Zn2SiO4 (R-3) by PBE0 -> a-axis length 13.979 Å, length of lattice vector c 9.316 Å; vs measured: a = 13.94, c = 9.309 Å (willemite, phenacite type)
thiospinel CuRh2S4 by revPBE -> atomic volume 17.5 Å3/atom; vs measured: volume = 16.76 Å³/atom (diffraction)
NaSb (#14) by r²SCAN -> formation energy -0.46 eV atom⁻¹; vs measured: formation enthalpy = -15.8 kcal/mol (monoclinic, 298 K)
diiron arsenide (Fe2As) (#129) by PBE+D3 -> atomic volume 12.3 Å3/atom; vs measured: volume = 13.10 Å³/atom (diffraction)
orthorhombic calcium zirconium trioxide by PET-MAD, Reuss's bound at 300 K, on a structure that the potential relaxed and DFT didn't -> incompressibility 153 GPa; vs measured: bulk modulus = 154 GPa (high-pressure diffraction)
AlB2-type manganese diboride (#191) by revPBE -> a-axis length 3.013 Å, length of lattice vector c 2.976 Å; vs measured: a = 3.005, c = 3.038 Å (diffraction)
PbFeO(BO3) (#62) by LAK -> isotropic modulus of rigidity 39.9 GPa, isotropic Young's modulus 102 GPa, isotropic Poisson's ratio 0.282, c11 75.8 GPa, c12 40.1 GPa, c13 73.8 GPa
rock-salt rubidium bromide by PBE -> formation energy -1.77 eV atom⁻¹; vs measured: formation enthalpy = -95.82 kcal/mol (298 K)
hexagonal gallium monosulfide by rVV10 -> atomic volume 22.4 Å3/atom; vs measured: volume = 21.57 Å³/atom (diffraction)
Li2O (Fm-3m) by revPBE -> atomic volume 8.6 Å3/atom; vs measured: volume = 8.18 Å³/atom (diffraction)
brucite MDH by HSE06+D3 -> calculated Eg^dir 6.56 eV
KBaB5O9 (#14) by BLYP -> atomic volume 13.4 Å3/atom; vs measured: volume = 12.29 Å³/atom (296 K, diffraction)